At the PBEsol+D3 level, the neutral point defect v_As (next to 1 Al) in AlBa3As3 (Cmce) (28-atom supercell, elemental reference states) (remark: doubtful: it includes the strain energy of another functional's geometry) shows a defect formation enthalpy ΔHf of 3.5 eV.

According to PBE, Al2B2PN3 (P3m1) has a computed Eg of 1.0 eV.

According to PBEsol, the neutral point defect In_i in AlIn2N3 (Cmc21) (calculated in a cell of 24 atoms) has a largest displacement of a host atom of 1.926 Å.

At the PBEsol level, a FeNi3(100) slab (I4/mmm) (5.2 Å thick) shows an average nearest-neighbor distance of 2.426 Å, a height difference between the highest and lowest nuclei in the film of 3.475 Å and a smallest interatomic separation of 2.421 Å.

According to MACE-MPA-0 (machine-learned potential), HfCa2GeO6 (Fm-3m) has an enthalpy of formation of -2.9 eV/atom.

At the PBE level, the (110) surface of HfTiSi4 (F222) (4.2 Å film) (remark: doubtful: it includes the strain energy of another functional's geometry) shows a γ_surf of 1.9 J/m^2.

At the PBEsol level, the (11-20) surface of TiMoC (P3m1) (6.0 Å film) shows a N(E) within ~0.2 eV of EF of 0.885 states/eV per atom.

According to LDA, a ScNaSi2O6 pyroxene(001) slab (10.3 Å thick) has an ionization potential of 5.9 eV.

At the MACE-MPA-0 (machine-learned potential) level, the (110) surface of Cd2SSe (P4/mmm) (5.5 Å film) shows a γ_surf of 0.2 J/m^2.

At the LDA level, Re substituting for Nb in WNbSi4 (C2/m) (1 in 6) (remark: doubtful: it includes the strain energy of another functional's geometry) shows a substitution energy E_sub of 0.2 eV.

At the r2SCAN level, rhombohedral Co17Th2 shows a N(E) within ~0.4 eV of EF of 0.999 states/eV per atom, a spin polarisation near the Fermi level of -68.26 % and a largest atomic spin magnetic moment of 1.904 μB.

At the PBE level, CdMgSSe (R3m) shows a volume per atom of 26 Å3/atom.

At the r2SCAN+rVV10 level, the point defect In_Cd in Sn2Cd2AsP3 (C2) (site fraction 1/8) (remark: doubtful: it includes the strain energy of another functional's geometry) shows a substitution energy E_sub of 0.5 eV.

According to rev-vdW-DF2, a neutral H interstitial in WMoO6 (Amm2) (32-atom cell) (remark: doubtful) has a total magnetic moment per cell of 0.081 μB and a largest atomic spin magnetic moment of 0.012 μB.

At the SevenNet-l3i5 (machine-learned potential) level, the neutral point defect Ru_Co in CoIrRu (P3m1) (27-atom supercell, elemental reference states) shows a defect formation enthalpy ΔHf of -0.2 eV.

According to LDA, a Ta2O5(010) slab (Cmmm) (19.4 Å thick) has an average nearest-neighbor distance of 1.923 Å, a height difference between the highest and lowest nuclei in the film of 17.43 Å and a smallest interatomic separation of 1.872 Å.

At the PBEsol level, a (11-20) thin film of YNaF4 (~8 Å thick ({110} of the parent cubic lattice), outermost Y replaced by Sb) shows an E_vac − E_CBM of 1.7 eV.

At the LDA level, a TiS(10-10) slab (P63/mmc) (11.0 Å thick) shows an average nearest-neighbor distance of 2.378 Å, a height difference between the highest and lowest nuclei in the film of 10.19 Å and a smallest interatomic separation of 2.307 Å.

According to r2SCAN, the point defect Hf_Ta in TaYSi2 (Pmc21) (12.5% Hf doping) has a lattice parameter a of 3.803 Å, a b-axis length of 5.365 Å, a c-axis lattice parameter of 7.042 Å, an average nearest-neighbor distance at the 7-coordinate dopant site of 2.822 Å and a volume change per atom of 0.870 %.

At the r2SCAN level, a B2 TiRu(110) slab (8.6 Å thick) shows an average nearest-neighbor distance of 2.593 Å, a height difference between the highest and lowest nuclei in the film of 6.507 Å and a smallest interatomic separation of 2.528 Å.

At the r2SCAN+rVV10 level, a Pb5S4Te(110) slab (C2/m) (8.2 Å thick) (remark: doubtful: it includes the strain energy of another functional's geometry) shows a γ_surf of 0.5 J/m^2.

According to LDA, GaLiGe (F-43m) has a N(E) within ~0.4 eV of EF of 0.067 states/eV per atom.

According to PBEsol, a vanadium-on-Ti substitution (site 1 of 2) in Ti2SrBaO6 (R3m) (site fraction 1/8) has a substitution energy E_sub of 2.3 eV.

At the PBEsol level, a (100) film of Pt2GeSi (about 7 Å thick ({110} on the underlying tetragonal axes)) shows a work function Φ of 4.9 eV.

At the rVV10 level, Se substituting for Br (next to 1 Cr and 2 Cu) in CuCrBr4 (P2/m) (1 in 16) shows a lattice parameter a of 5.999 Å, a b-axis length of 3.706 Å, a c-axis lattice parameter of 6.716 Å, an average nearest-neighbor distance at the 3-coordinate dopant site of 2.423 Å and a volume change per atom of 0.015 %.

According to LDA, IrTe2 (P-3m1) has a N(E) within ~0.4 eV of EF of 0.536 states/eV per atom.

According to PBEsol, a (110) thin film of AuTi (thickness ≈ 7 Å, Cu substituted for the outermost Au) has a total magnetic moment per atom of 0.4 Bohr magnetons per atom.

According to LDA, GaYO3 (R3c) has a K0 of 161 GPa.

At the PBEsol level, a (100) thin film of InScN2 (parent-cubic {110} orientation, with a thickness of about 10 Å) (remark: doubtful) shows a work function Φ of 4.0 eV.

According to SevenNet-0 (machine-learned potential), the (10-10) surface of MgAl (R-3m) (14.0 Å film) has a γ_surf of 0.5 J/m^2.

At the r2SCAN level, Li2CuW2O8 (P-1) shows a largest atomic spin magnetic moment of 0.668 μB. Experiment gives Li2CuW2O8 (P-1) an ordered moment of 0.65 μB (for Cu, 1.5 K, neutron powder diffraction).

At the PBE level, the neutral point defect O_i in InN (36-atom supercell, In-rich conditions) shows a defect formation enthalpy ΔHf of 0.8 eV.